Cu<sub>2</sub>ClBr (space group Pmc2<sub>1</sub>), (010) face, 13.2 Å thick | PBE | E<sub>vac</sub> − E<sub>CBM</sub>: 3.66 eV
2H-WS2 (space group P63/mmc), sheet, 2 layers | rev-vdW-DF2 | E<sub>vac</sub> − E<sub>CBM</sub>: 4.15 eV; vs experiment: WS2 (R3m): electron affinity 3.62 eV (film, 1 layer, inverse photoemission with UPS)
LiCuBr<sub>2</sub> (space group P-4m2), isolated sheet, 2L | PBE+D3(BJ)+SOC | E<sub>vac</sub> − E<sub>CBM</sub>: 3.30 eV
Al<sub>4</sub>BiAs<sub>2</sub>Sb (space group R3m), (11-20) face, 8.5 Å thick | PBE+D3 | E<sub>vac</sub> − E<sub>CBM</sub>: 3.85 eV